{"compound": "Mg3CdTe4", "space_group": "P-43m", "system": "-0.5% uniaxial strain along [111]", "method": "SCAN", "theoretical band gap [eV]": 2.27, "measured": "Mg3CdTe4 (alloy, F-43m): band gap = 2.8 eV (film)"}
{"compound": "TlPF6", "space_group": "R-3m, No. 166", "method": "DD-r2SCANH", "theoretical band gap [eV]": 9.71}
{"compound": "SrSiN2", "space_group": "I-42d, No. 122", "method": "TM", "theoretical band gap [eV]": 3.36, "measured": "SrSiN2 (P21/c): optical gap = 4.2 eV (roughly, at an unstated temperature)"}
{"compound": "YLiS2", "space_group": "I41/amd, No. 141", "system": "-0.8% (001) biaxial strain", "method": "HSE06 hybrid DFT", "theoretical band gap [eV]": 2.96}
{"compound": "BSi2P", "space_group": "I-42d, No. 122", "system": "at a pressure of 2 GPa", "method": "HSE06 hybrid DFT", "theoretical band gap [eV]": 0.91}
{"compound": "Al3Ir3TiHf2Mg3", "space_group": "Imm2, No. 44", "method": "QSGW", "theoretical band gap [eV]": 1.57}
{"compound": "SrMgZnGa2", "space_group": "I-4m2", "method": "r2SCAN meta-GGA", "theoretical band gap [eV]": 0.00}
{"compound": "Ga3AlN2P2", "space_group": "Cm", "method": "SCAN", "theoretical band gap [eV]": 0.41}
{"compound": "NiIr7", "space_group": "Fm-3m", "method": "HSE06 hybrid DFT", "theoretical band gap [eV]": 0.00}
{"compound": "vacancy-ordered double perovskite ZrCs2Br6", "space_group": "Fm-3m, No. 225", "method": "DFT (PBEsol)", "theoretical band gap [eV]": 2.71, "measured": "ZrCs2Br6 (Fm-3m): optical gap = 3.76 eV (nanostructure, UV-visible absorption onset)"}
{"compound": "ordered Mg0.5Zn1.5Pd", "space_group": "P6/mmm, No. 191", "method": "HISS", "theoretical band gap [eV]": 0.00}
{"compound": "TiSn3O8", "space_group": "Immm", "method": "HSE06 hybrid DFT", "theoretical band gap [eV]": 3.83}